crystal	space group	case	theory	remark	top optical phonon [cm⁻¹]	observed
AgLiSb2F12	R-3m	-	PET-MAD-S 1.6+D3(BJ) (machine-learned potential)	without LO-TO splitting	703	-
orthorhombic InLu2N3	Immm	-	PBE	without LO-TO splitting	519	-
W2MoSi6	C222	-1.2% biaxial strain in the (100) plane	PET-OMat-S (machine-learned potential)	without LO-TO splitting	430	-
KF	Fm-3m	-	PBEsol	without LO-TO splitting	180	highest zone-centre phonon 185.8 cm⁻¹
hexagonal diamond (C)	-	-	PBE	without LO-TO splitting	1307	C (diamond, Fd-3m): highest zone-centre phonon 1332 cm⁻¹ (single crystal, T2g, Raman)
PaOBr3	C2/m	-	CHGNet 0.3.0+D3(BJ) (machine-learned potential)	without LO-TO splitting	470	-
cubic B12Th	Fm-3m	at 2.5 GPa	SevenNet-l3i5 (machine-learned potential)	without LO-TO splitting	923	-
trigonal CHfNTa	P3m1	in the unit cell of TaNbCN	PET-OMat-S (machine-learned potential)	without LO-TO splitting	657	-
rutile SnO2	P42/mnm	+2% biaxial strain in the (001) plane, other dimensions held	PBE+D3(BJ)	without LO-TO splitting	662	unstrained SnO2 (P42/mnm): highest zone-centre phonon 781 cm⁻¹ (Raman)
2H-AlAuO2	-	-	PBEsol	without LO-TO splitting	774	-
orthorhombic CdSeTeZn	Pmm2	+2% (001) biaxial strain, out-of-plane dimension fixed	PET-MAD-S 1.6 (machine-learned potential)	without LO-TO splitting	173	-
InN	F-43m	-3% biaxial strain in the (001) plane	LDA	without LO-TO splitting	506	InN (F-43m): highest zone-centre phonon 457 cm⁻¹ (film, Raman scattering)